Simulation summary

Q: What does HSE06@PBE give for Cd1 O6 Si2 Sn1 in C2/c, No. 15?
A: The theoretical direct band gap is 4.188 eV.

Q: What does r2SCAN give for cubic BaZrO3?
A: The theoretical direct band gap is 3.928 eV.
In the lab, it shows a smallest direct gap of 4.89 eV (cubic perovskite, UV-visible transmittance).

Q: What does HSE06@PBE give for Ga2 In1 P3 in P3m1, No. 156 ((11-20)-plane biaxial strain: -1.2%)?
A: The theoretical direct band gap is 1.603 eV.

Q: What does HSEsol give for La1 Lu2 O6 Sc1 in P3m1, No. 156?
A: The theoretical direct band gap is 5.392 eV.

Q: What does HSE06@PBE give for 3R-MoS2?
A: The theoretical direct band gap is 2.334 eV.

Q: What does HSE06@PBE give for Ag1 La1 O1 S1 in P3m1, No. 156 (ε_biax = +1.6% in the (0001) plane, all other strains zero)?
A: The theoretical direct band gap is 1.399 eV.

Task: estimate the PBE result for HfSi2O6 in C2.
Answer: theoretical direct band gap 5.351 eV

Q: What does PBE0@PBE give for Ge1 O6 Si2 in C222, No. 21 (uniaxially strained by +1% along [100])?
A: The theoretical direct band gap is 7.404 eV.

Task: estimate the PBEsol result for Ga2 Se1 Te1 in P3m1, No. 156.
Answer: theoretical direct band gap 0.242 eV
When GaTe0.5Se0.5 (alloy, monoclinic, C2/m) is measured, the band gap is 1.8 eV (nanostructure, photoluminescence).

Task: estimate the GFN1-xTB (tight binding) result for B1 N1 in Fmm2, No. 42 (+2% strain along the [010] axis, no transverse cell relaxation).
Answer: theoretical direct band gap 3.874 eV
Experimentally, B1 N1 (hexagonal (layered), P63/mmc) has a smallest direct gap of 6.42 eV (film, 300 K, photocurrent excitation spectroscopy).

Task: estimate the HSEsol result for Bi1 K1 O6 Ti2 in I-42m, No. 121.
Answer: theoretical direct band gap 3.550 eV
Experimentally, K0.5Bi0.5TiO3 (alloy, P4mm) has an optical gap of 3.01 eV (ceramic, direct, UV-visible).

Q: What does PBE give for Cs1 F6 Hf1 K1 in P3m1, No. 156?
A: The theoretical direct band gap is 7.137 eV.

Task: estimate the HSE06@PBE result for SnZnO2 in P4mm.
Answer: theoretical direct band gap 2.585 eV

Q: What does GW (G₀W₀@PBE) give for Ba1 O1 S1 Sr1 in P4/mmm, No. 123?
A: The theoretical direct band gap is 2.934 eV.

Task: estimate the HSE06@PBE result for Rb2AgInCl6 double perovskite in Fm-3m (-1% biaxial strain in the (001) plane).
Answer: theoretical direct band gap 2.262 eV

Task: estimate the HSE06 result for 33R-SiC in R3m, No. 160.
Answer: theoretical direct band gap 4.170 eV
When SiC (cubic, F-43m) is measured, the smallest direct gap is 6.0 eV (300 K).